First-principles data

Formula; Symmetry; Case; Method; Calculated E_g (direct) [eV]; measured
MoSSe; P63mc; sheet, 1 layer; r2SCAN meta-GGA; 1.768; -
ordered Cd0.4Zn0.6S; R3m; (11-20)-oriented surface, 3.9 Å film; GGA-PBEsol; 2.567; -
ferroelectric LiO3Ta; R3c; (11-20)-oriented surface, 10.3 Å film; PBE0@PBE; 6.051; bulk LiO3Ta (R3c): smallest direct gap 4.9 eV (298 K)
HfO4Sn; Cmmm; (100)-oriented surface, 13.4 Å film; HSE06@PBE; 3.288; -
YSc2In3N6; C2/m; (100) surface, 7.0 Å film; r2SCAN meta-GGA; 2.051; -
O2PbSn; Pmm2; -; HSE06 hybrid DFT; 2.476; -
zinc-blende AlN; -; (110)-oriented surface, 15.6 Å film; GGA-PBE; 2.912; AlN (F-43m): smallest direct gap 5.93 eV (film, spectroscopic ellipsometry)
AlLiS2; R3m; -; GGA-PBEsol; 1.496; -